* CsLiTa2O6 [Amm2]: WC electron band mass 0.60 m_0
* ZrHfCaBaO6 [Pmmm]: optB88-vdW calculated direct gap Eg,dir 3.437 eV
* Hg6Si2O7, freestanding sheet, -2.4% uniaxial strain along a shortest lattice vector: DFT (LDA) E_vac − E_CBM 2.85 eV
* Mn3Pt3Ni2 [P4mm]: SevenNet-0 (machine-learned potential) (remark: not the ground state) G_Hill 36.74 GPa, E_VRH 104.4 GPa, c11 315.4 GPa, c12 189.5 GPa, c13 215.2 GPa, c33 210.6 GPa
* β-quartz GeO2 [P6222]: DFT-PBE (remark: doubtful) harmonic average of the effective mass of holes over crystal directions 3.574 m_0
* Pd2BaSb2 [P4/mmm]: rev-vdW-DF2 (remark: without LO-TO splitting) ω_max(Γ) 175 cm-1
* Hf2CrN3 [P-3m1], +3% biaxial strain in the (0001) plane: DFT-PBE V/N 11.1 Å3/atom
* CrMoSr3O7 [I4mm]: DFT (r2SCAN) largest local magnetic moment (spin contribution) 2.750 μB
* Ge2SnC3 [P3m1]: DFT (r2SCAN) (remark: doubtful: the gap is so narrow that the bands may be inverted) harmonic average of the effective mass of holes over crystal directions 0.243 m_0
* AgLuS2 [I41/amd], +0.8% biaxial strain in the (100) plane: DFT-PBEsol V/N 20.4 Å3/atom
* rhombohedral perovskite RbGeI3, -3% biaxial strain in the (10-10) plane: vdW-DF-cx avg. in-plane stress (+ = tension) -1.041 GPa
* GaAl2Sb3 [Cc]: r2SCAN0 (remark: doubtful: it includes the strain energy of another functional's geometry) energy difference ΔE with respect to the Imm2 ordered configuration -0.016 meV per atom
* Sb4S3Te3 [C2/m]: MACE-MPA-0+D3(BJ) (machine-learned potential) (remark: without LO-TO splitting) ω_max(Γ) 238 cm-1
* SnMg2SiO6 [R3]: DFT (r2SCAN) formation enthalpy -2.60 eV per atom
* alpha-quartz SiO2 [P3121]: DFT-PBE lattice parameter a 5.017 angstrom, c-axis lattice parameter 5.506 angstrom, theoretical density 2.493 g/cm3, average nearest-neighbor distance 1.624 angstrom, minimum distance from O to its nearest neighbors 1.624 angstrom, maximum first-shell O–neighbour separation r_max 1.626 angstrom; vs measured: a = 4.913, c = 5.405 Å (alpha-quartz, powder XRD), density 2.65 g/cm³ (β-quartz (low-temperature form, trigonal), 293 K)
* ZnCdMg4As4 [Pm], -0.5% biaxial strain in the (100) plane: DFT-PBEsol maximum first-shell Cd–neighbour separation r_max 3.057 angstrom, out-of-plane strain ε⊥ for the (100) orientation 0.383 %
* Ti3ZrO8 [C222], +2.4% biaxial strain in the (010) plane: DFT (r2SCAN) electron band mass 0.70 m_0
* TiCe2O6 [P-3m1]: SevenNet-l3i5 (machine-learned potential) G_Hill 69.17 GPa, E_VRH 184.3 GPa, c11 262.0 GPa, c12 143.8 GPa, c13 144.8 GPa, c33 257.7 GPa
* rock-salt YN [Fm-3m]: hybrid DFT (HSE06) calculated direct gap Eg,dir 1.524 eV; vs measured: smallest direct gap 1.45 eV (powder, optical absorption edge)
* NbTaLi2O6 [R3], +2.4% biaxial strain in the (0001) plane: DFT-PBE strain energy Es 11.66 meV per atom, avg. in-plane stress (+ = tension) 6.902 GPa
* AlScO3 [Cm]: DFT-PBE calculated direct gap Eg,dir 4.471 eV
* Al2InAsP2 [Cm]: DFT-PBEsol harmonic average of the effective mass of holes over crystal directions 0.249 m_0, G_Hill 38.82 GPa, E_VRH 99.38 GPa, Voigt-Reuss-Hill Poisson ratio ν_VRH 0.280, Vickers hardness HV from an empirical formula 5.862 GPa
* Ta5ZrC6 [P-3m1], -1% biaxial strain in the (0001) plane: PET-OMat-S (machine-learned potential) V/N 11.3 Å3/atom
* LaTaO4 [Cmc21], +1.5% biaxial strain in the (001) plane: DFT-PBE strain energy Es 3.987 meV per atom, avg. in-plane stress (+ = tension) 3.231 GPa